Computed values

formula  symmetry  case  method  remark  result  expt.
rhombohedral LaPdAuZn  R3m, rhombohedral  using the LaPdCuZn cell parameters  DFT-HSE06  -  lowest zone-center optical phonon frequency (negative if imaginary) 84.10 cm^-1  -
Cd2As3P  C2  -  PET-MAD-S 1.6 (machine-learned potential)  -  lattice thermal conductivity at 300 K, averaged over x, y and z 3.370 W/m·K; directionally averaged lattice thermal conductivity at 300 K without isotope scattering 3.397 W/m·K  -
hexagonal WSi2  P6422  -  DFT-HSE06  -  volume per atom 13 A^3/atom  WSi2 (I4/mmm): volume 13.48 Å³/atom (diffraction)
tetragonal Sc6Au4AlIn  I4/mmm, tetragonal  -  DFT-HSE06  -  calculated band gap Eg 0.0 eV  -
orthorhombic BaO3  Aea2, orthorhombic  -  DFT-HSE06  -  volume per atom 17 A^3/atom  -
cubic ZnRhCuSi  F-43m, cubic  -  r2SCAN-L  -  density of states within about 0.2 eV of the Fermi energy 0.428 states/eV per atom; mean Fermi speed 7.161 10⁵ m/s  -
monoclinic ordered SrSb2.5As0.5  Cm, monoclinic  -  DFT-r2SCAN  -  volume per atom 33 A^3/atom  -
tetragonal BeAg2SiSe4  I-4, tetragonal  -  DFT-r2SCAN  -  static k value 9  -
tetragonal CuTa2Sb3  P-4m2, tetragonal  -  DFT-PBEsol  -  density of states within about 0.2 eV of the Fermi energy 0.552 states/eV per atom; polycrystalline shear modulus in the Voigt-Reuss-Hill approximation 82.38 GPa; Young's modulus (Voigt–Reuss–Hill average) 207.0 GPa; elastic stiffness coefficient c11 206.7 GPa; elastic stiffness coefficient c12 109.9 GPa; elastic stiffness coefficient c13 94.65 GPa  -
α-TiPt  -  +1.12% shear, axes [100] and [010]  MEAM (force field)  -  E_strain 0.517 meV/atom; shear stress τ 0.934 GPa  -
orthorhombic silicon carbide (SiC)  Pnnm, orthorhombic  -  DFT-PBEsol  without LO-TO splitting  highest optical phonon frequency at Γ 944 cm^-1  SiC (3C (zinc blende), F-43m): highest zone-centre phonon 797.5 cm⁻¹ (292 K, FTIR reflectance)
monoclinic FrBrCl  C2/m, monoclinic  under an applied pressure of 1 GPa  DD-r2SCANH  -  calculated direct gap Eg,dir 4.375 eV  -
orthorhombic BaSrPb2Sb2O  Imm2, orthorhombic  -  DFT (LDA)  -  formation enthalpy -1.1 eV atom⁻¹  -
triclinic OsSi4As4  P1, triclinic  -  PET-OMAD-S (machine-learned potential)  -  K0 105 GPa  -
monoclinic Li2ThSnSe4  P2/m, monoclinic  ε_biax = -3% in the (001) plane, all other strains zero  PET-OMat-S+D3(BJ) (machine-learned potential)  -  E_strain 14.04 meV/atom; mean in-plane normal stress in the tension-positive convention -3.347 GPa  -
triclinic In2P2S2Te5Se  P1, triclinic  -  r2SCAN+D3(BJ)  doubtful  average high-frequency dielectric constant 8.150; directionally averaged long-wavelength refractive index 2.855  -
trigonal RbLiZrF6  P312, trigonal  -  SCAN+rVV10  -  calculated band gap Eg 7.8 eV  -
InGa2AlSb4  R3m  -  DFT (LDA)  -  volume per atom 29 A^3/atom  -
tetragonal TiAgZnGa  P4mm, tetragonal  -  optB86b-vdW  -  density of states within about 0.2 eV of the Fermi energy 0.445 states/eV per atom; mean Fermi speed 4.517 10⁵ m/s  -
rhombohedral NbMo4  R-3m, rhombohedral  using the VMo4 cell parameters  WC  -  density of states within about 0.2 eV of the Fermi energy 0.498 states/eV per atom  -
Cd7Se3Te4  R3m  -  DFT-PBEsol  -  lowest zone-center optical phonon frequency (negative if imaginary) 16.81 cm^-1  -
rock salt cesium fluoride  -  +0.75% isotropic strain within the (001) plane  DFT-r2SCAN  -  density 4.587 g/cm^3; average nearest-neighbor distance 2.996 Å; shortest F–neighbor distance in the first coordination shell 2.996 Å; longest F bond length in the first coordination shell 3.030 Å; strain component in the direction normal to (001) -0.369 %  unstrained CsF (Fm-3m): density 4.64 g/cm³ (single crystal)
trigonal ordered Cd0.5Hg0.5S  P3m1, trigonal  (4,4) superlattice  DFT-PBEsol  doubtful  lattice thermal conductivity in the c direction at 300 K 1.621 W/m·K  -
hcp cadmium  P6_3/mmc, hexagonal  under an applied pressure of 3 GPa  DFT-HSE06  without LO-TO splitting  highest optical phonon frequency at Γ 98 cm^-1  -
Cd3ZnSe3Te  Cm  +1.5% uniaxial strain along [100]  DFT-PBEsol  without LO-TO splitting  highest optical phonon frequency at Γ 193 cm^-1  -
A15 Mo3Ir  -  -  mBEEF  -  volume per atom 15 A^3/atom  -
ZnAlInO4  Imma  -  r2SCAN+D4  -  highest Gamma-point phonon wavenumber of the calculated cell 676.1 cm^-1; energy of mixing ΔE_mix (reference states: ZnAl2O4 and ZnIn2O4, both in space group Fd-3m) 72.04 meV/atom  -
tetragonal LiAgSO4  I-4, tetragonal  -  DFT-PBEsol  without LO-TO splitting  highest optical phonon frequency at Γ 1042 cm^-1  -
rhombohedral CdZn6Se7  R3m, rhombohedral  -  DFT-r2SCAN  -  calculated band gap Eg 1.4 eV  -
tetragonal Al4NAs2Sb  I-4, tetragonal  -  vdW-DF3-opt2  doubtful: the gap is so narrow that the bands may be crossed or inverted  calculated band gap Eg 0.1 eV  -
monoclinic RbCsPb2As2  C2/m, monoclinic  -  SevenNet-l3i5 (machine-learned potential)  -  lowest zone-center optical phonon frequency (negative if imaginary) 25.04 cm^-1  -
monoclinic SrSF6  C2, monoclinic  -  PET-MAD-S 1.6+D3(BJ) (machine-learned potential)  -  formation enthalpy -2.6 eV atom⁻¹  -